First-principles data

PBE0 predicts that monoclinic NdPO$_4$ [P2$_1$/c] has a bulk modulus of 122 GPa. When it is measured, the bulk modulus is 127 GPa (polycrystal).
BEEF-vdW gives monoclinic HfB$_2$O$_5$ [P2$_1$/c] a bulk modulus of 218 GPa. Experimentally, it has a bulk modulus of 223 GPa (single crystal, synchrotron single-crystal X-ray diffraction in a diamond anvil cell).
DFT-LDA predicts that half-Heusler HfPdSn has a formation enthalpy of -0.8 eV per atom.
r²SCANh predicts that beta-pyrochlore KOs$_2$O$_6$ has a cell volume per atom of 14 A^3/atom. Experiment gives it a volume of 14.25 Å³/atom (diffraction).
revPBE predicts that tetragonal LaAu$_2$Ge$_2$ [I4/mmm] has a formation enthalpy of -0.6 eV per atom.
RPBE predicts that monoclinic WO$_3$ [P2$_1$/c] has a formation enthalpy of -2.0 eV per atom. Measurements on it find a formation enthalpy of -842.9 kJ/mol.
HSE06+D3 gives β-MgMoO$_4$ (remark: D3 may have made this false) a length of lattice vector a of 10.206 Å, a cell length b of 9.200 Å, a unit-cell edge length c of 6.979 Å and a β of 107.08 deg.
PBE0 gives orthorhombic Eu$_3$In$_2$P$_4$ [Pnnm] a formation enthalpy of -1.0 eV per atom.